First-principles data

At the rev-vdW-DF2 level, AlB2N3 (space group Fmm2) (at 1.5 GPa) shows a volume of 10.3 Å³/atom. According to rev-vdW-DF2, CaZnGeBi2 (space group P-6m2) has a density of states within about 0.2 eV of the Fermi level of 0.419 states/eV per atom. According to DFT-PBE, ordered Hf<sub>0.5</sub>Zr<sub>0.25</sub>Ti<sub>0.25</sub>O<sub>2</sub> (space group C2/m) ((001) in-plane biaxial strain of -0.75%) has an energy relative to the unstrained cell of 1.413 meV/atom and a mean in-plane stress, positive in tension of -2.289 GPa. According to DFT-PBEsol, Li<sub>2</sub>NbBiO<sub>6</sub> (lithium niobium bismuth oxide) (space group R3) (under uniaxial strain of -0.8% in the [1-100] direction) (remark: doubtful) has a hole mass (harmonic mean over directions) of 1.956 m_e. At the MACE-MPA-0 (machine-learned potential) level, Hg<sub>3</sub>Cd<sub>3</sub>STe<sub>5</sub> (space group Pmmm) shows a formation energy of -0.18 eV/atom. According to DFT (LDA), LaLuO<sub>3</sub> (lanthanum lutetium oxide) (space group P3m1) ((0001) in-plane biaxial strain of -2.4%) has an energy relative to the unstrained cell of 15.33 meV/atom and a mean in-plane stress, positive in tension of -7.393 GPa. According to HSE06@PBE, ordered Sn<sub>0.75</sub>Si<sub>0.25</sub>C (space group P-43m) ((001) in-plane biaxial strain of -0.5%) has a calculated band gap of 2.34 eV. At the DFT-HSE06 level, CsAuO (cesium gold oxide) (space group Cmcm) shows a calculated band gap of 2.47 eV. At the DFT-PBEsol level, CoCu intermetallic (space group Pmm2) shows a magnetic moment of 0.78 μB/atom. According to HSEsol, PbSnO<sub>3</sub> (lead tin oxide) (space group P4mm) (constrained to the PbTiO<sub>3</sub> lattice) has a calculated band gap of 3.17 eV. In experiments on unstrained PbSnO3 (Fd-3m), the band gap is 2.8 eV (powder, UV-vis diffuse reflectance). According to DFT-PBE, Fe<sub>3</sub>Hf<sub>2</sub>Si<sub>2</sub>P<sub>2</sub> (space group Cmce) has a magnetic moment of 0.00 μB/atom. At the DFT-r2SCAN level, Ni6Ge2P (space group P-62m) (+2% biaxial strain in the (0001) plane, other dimensions held) shows a calculated band gap of 0.00 eV. According to GW (G0W0@PBE), WO<sub>3</sub> (tungsten oxide) (space group Pm-3m) ((110) in-plane biaxial strain of +1.5%) has a calculated band gap of 0.84 eV. Experiment gives unstrained WO3 (P21/c) a band gap of 2.72 eV. At the SevenNet-l3i5 (machine-learned potential) level, TaNb<sub>2</sub>Mo<sub>3</sub>Co<sub>7</sub> intermetallic (space group R3m) shows a volume of 13.2 Å³/atom. According to HSE06@PBE, PbHgSe2 (space group P3m1) has a calculated band gap of 0.92 eV. According to DFT-r2SCAN, TiVMn intermetallic (space group Imma) (remark: doubtful: it includes the strain energy of another functional's geometry) has a formation energy of -0.10 eV/atom. At the DFT-r2SCAN level, a sheet of NbSe2 (+1.5% biaxial strain in its plane) shows a work function of 5.75 eV. At the SCAN level, Zr<sub>3</sub>C<sub>2</sub> (zirconium carbide) (space group P6<sub>3</sub>/mmc) (remark: doubtful: it includes the strain energy of another functional's geometry) shows a formation energy of -0.87 eV/atom. According to r²SCAN+D3(BJ), In3Al3N4P2 (space group P3m1) has a density of states within about 0.4 eV of the Fermi level of 0.191 states/eV per atom. According to DFT-PBEsol, Ta<sub>6</sub>NbC<sub>7</sub> (tantalum niobium carbide) (space group Immm) ((001) in-plane biaxial strain of +1%) has a density of states within about 0.4 eV of the Fermi level of 0.323 states/eV per atom, an energy relative to the unstrained cell of 4.820 meV/atom and a mean in-plane stress, positive in tension of 6.933 GPa. At the PET-OMat-S (machine-learned potential) level, LiBaB3S6 (space group Cc) (+2% biaxial strain in the (001) plane) shows an energy relative to the unstrained cell of 2.614 meV/atom and a mean in-plane stress, positive in tension of 0.888 GPa. At the PET-OMat-S (machine-learned potential) level, ordered Mg<sub>0.5</sub>Zn<sub>0.5</sub>O (space group R3m) ((0001) in-plane biaxial strain of +1.2%) shows an energy relative to the unstrained cell of 2.694 meV/atom and a mean in-plane stress, positive in tension of 2.844 GPa. At the GW (G0W0@LDA) level, ordered Hf<sub>0.5</sub>Ti<sub>0.5</sub>O<sub>2</sub> (space group P-4m2) shows a calculated band gap of 3.99 eV. As measured, Hf0.5Ti0.5O2 (orthorhombic, Pbcn) has an optical gap of 3.42 eV (film, annealed, indirect allowed transition, XPS Hf:Ti 0.38:0.62, optical absorption). At the DFT-PBEsol level, Sr<sub>2</sub>PH (space group P3m1) shows a lattice constant a of 4.402 Å, a lattice constant c of 6.843 Å, a density of 2.996 g/cm³ and a mean distance to the nearest neighbour of 2.690 Å. At the DFT-r2SCAN level, Ru3Ir (space group P-3m1) (+1% biaxial strain in the (11-20) plane) shows a volume of 13.9 Å³/atom. According to PBE+D3(BJ), ReW₂TaSe₈ (space group P-6m2) (remark: doubtful) has a largest spin moment on one atom of 0.383 μB. According to SevenNet-0 (machine-learned potential), Hf5CN4 (space group R-3m) (+1.5% biaxial strain in the (0001) plane) has an energy relative to the unstrained cell of 5.935 meV/atom and a mean in-plane stress, positive in tension of 5.284 GPa. According to SevenNet-l3i5 (machine-learned potential), ordered Sr<sub>0.5</sub>Ca<sub>0.5</sub>TiO<sub>3</sub> (space group Cmmm) ((001) in-plane biaxial strain of +2%) has a volume of 12.2 Å³/atom. At the DFT (LDA) level, Li2TaNbO6 (space group Pmm2) shows a calculated band gap of 2.49 eV. At the PET-OMAD-S+D3(BJ) (machine-learned potential) level, 2H-WSe<sub>2</sub> ((0001) in-plane biaxial strain of +1.2%) shows an energy relative to the unstrained cell of 4.309 meV/atom and a mean in-plane stress, positive in tension of 2.992 GPa. At the DFT-PBE level, KRbH2 (space group P4/mmm) shows an elastic constant C13 of -3.61 GPa, an elastic constant C33 of 50.44 GPa, an elastic constant C44 of 2.10 GPa, a Poisson's ratio (Hill average) of 0.264, a longitudinal speed of sound in a polycrystal of 3.233 km/s and a transverse speed of sound in a polycrystal of 1.831 km/s. At the revTPSS level, AsGa<sub>2</sub>AlN<sub>4</sub> (space group P-42m) shows a density of states within about 0.2 eV of the Fermi level of 0.181 states/eV per atom.